Simulation summary

We ran r2SCAN on Ba6RhPt2Au (R3) and found that its B_0 is 26 GPa.

We ran r2SCAN on Hf8RhCu3 (P4/mmm, #123) and found that its L* value is 77, its colour parameter a* is 0.00, its CIE b* is -1 and its chroma C* is 1.

When Fe3NiN (Pm-3m) is measured, the saturation moment per atom is 1.43 μB (powder). When Fe3NiN (Cmcm, #63) is calculated with r2SCAN, the net magnetic moment μ is 1.79 Bohr magnetons per atom.

When LiTl2InF6 (Fm-3m, #225) is calculated with r2SCAN, the energy spacing of the two uppermost valence bands is 0.00 eV.

When Be(NH3)4Cl2 (Pna21, #33) is calculated with r²SCAN+rVV10 shifted to the HSE06 gap, the long-wavelength index of refraction is 1.57, the high-frequency dielectric constant is 2.48, the refractive index at 589 nm is 1.59, the optical birefringence (λ → ∞) is 0.012, the Δn(589 nm) is 0.012 and the Abbe number V_d is 53.

We ran r²SCAN+U on Zn2CoF6 (C2/c, #15) and found that its largest local spin moment inside an integration sphere is 2.61 Bohr magnetons.

We ran r2SCAN on Ir3PdGe4 (Pm, #6) and found that its average Bader volume per Ir atom is 18.7 Å³, its average Bader volume per Pd atom is 16.6 Å³ and its average Bader volume per Ge atom is 13.3 Å³.

When TbNiC2 (Amm2, #38) is calculated with r2SCAN (remark: metallic, and in good metals electrons carry most of the heat), the electronic thermal conductivity from the Wiedemann–Franz law at 300 K is 11 W/mK, the ratio of bulk to shear moduli (K/G) is 1.61, the P-wave velocity V_P is 6.13 km/s, the S-wave velocity V_S is 3.57 km/s, the v_m is 3.96 km/s, the θ_D is 513 K and the lower limit of lattice thermal conductivity is 1.4 W/mK.

When Sc4RhPd2 (Cmmm, #65) is calculated with r2SCAN, the density of states at the Fermi level is 0.61 per eV per atom.

We ran r²SCAN+rVV10 on La3SeS2 (Immm, #71) and found that its reflectivity (450 nm) is 23 %, its reflectivity (550 nm) is 21 %, its reflectivity (633 nm) is 57 % and its reflectivity (650 nm) is 62 %.

We ran r2SCAN on Pd8PtTe2 (C2/m) and found that its imaginary dielectric function ε_2 (interband only) at 3 eV is 12 and its imaginary dielectric function ε_2 (interband only) at 5 eV is 5.1.

When Rb4OICl (Cmcm) is calculated with r²SCAN+rVV10, the mean atoms-in-molecules (AIM) charge on Rb is 0.80 e, the mean atoms-in-molecules (AIM) charge on O is -1.51 e, the mean atoms-in-molecules (AIM) charge on I is -0.81 e and the mean atoms-in-molecules (AIM) charge on Cl is -0.88 e.